Calculated properties

lead(II) oxide (PbO) in Fm-3m, cubic by vdW-DF-cx → volume 17.8 Å3/atom; vs experimental value: PbO (P4/nmm): volume = 19.83 Å³/atom (295 K, diffraction)
VNbCSi in R3m, rhombohedral by optB88-vdW → volume 13.2 Å3/atom